First-principles data

| Formula | Symmetry | System | Functional | Remark | Result | experiment |
|---|---|---|---|---|---|---|
| alpha-quartz silica(0001) slab | - | 9.1 Å thick | GGA-PBE | - | calculated smallest direct gap 3.819 eV | bulk SiO2 (P42/mnm): optical gap 8.75 eV (single crystal, 290 K, optical absorption threshold) |
| VTiSi4(010) slab | Amm2, #38 | 3.5 Å thick | GGA-PBE | doubtful: it includes the strain energy of another functional's geometry | surface energy 2.05 J/m² | - |
| PtPdSn8 | C222 | - | PET-OMat-S (machine-learned potential) | - | shear modulus (Hill average) 20.90 GPa; Young's modulus (Hill average) 55.04 GPa | - |
| MgLaTl | P-62m | - | GGA-PBEsol | doubtful: it includes the strain energy of another functional's geometry | energy of formation -0.43 eV per atom | - |